First-principles data

Cs2AgBiBr6 double perovskite
functional: HSE06+D3
calculated minimum direct band gap: 3.23 eV
measured: Cs2AgBiBr6 (Fm-3m): smallest direct gap 2.5 eV (film, optical absorption)

marcasite-type RuP2 (Pnnm, no. 58), on the r2SCAN structure
functional: LC-ωPBE
calculated minimum direct band gap: 6.31 eV

Li2In2GeSe6 (Cc, no. 9)
functional: r2SCAN
calculated minimum direct band gap: 1.65 eV
measured: band gap 2.3 eV (powder)

Ba2CuTeO6 (C2/m, no. 12)
functional: PBE0
calculated minimum direct band gap: 4.39 eV

Ag2PdO2 (Immm, no. 71)
functional: B3LYP
calculated minimum direct band gap: 2.46 eV

spinel MgCr2O4
functional: vdW-DF3-opt2
calculated minimum direct band gap: 1.71 eV
measured: MgCr2O4 (Fd-3m): optical gap 1.95 eV (nanostructure, diffuse reflectance)

FeSi-type OsSi (P2_13, no. 198), on the r2SCAN structure
functional: G0W0@r2SCAN, plus r2SCAN's shift by spin-orbit coupling
calculated minimum direct band gap: 0.53 eV
measured: band gap 0.34 eV (cubic FeSi type, 300 K)

zircon-type LuVO4 (I4_1/amd, no. 141)
functional: r2SCAN0
calculated minimum direct band gap: 5.69 eV
measured: band gap 3.79 eV (normal-incidence reflectance maximum)

Li2ZrF6 (P-31m, no. 162)
functional: PBEsol
calculated minimum direct band gap: 6.95 eV

wurtzite ZnS (P6_3mc, no. 186), on the r2SCAN structure
functional: CAM-B3LYP
calculated minimum direct band gap: 6.15 eV
measured: band gap 3.87 eV

La3LuSe6 (Pnnm, no. 58)
functional: B3LYP
calculated minimum direct band gap: 1.76 eV
measured: band gap 1.26 eV (powder, diffuse reflectance)

H3PO4 (P2_1/c, no. 14)
functional: r2SCAN0
calculated minimum direct band gap: 9.10 eV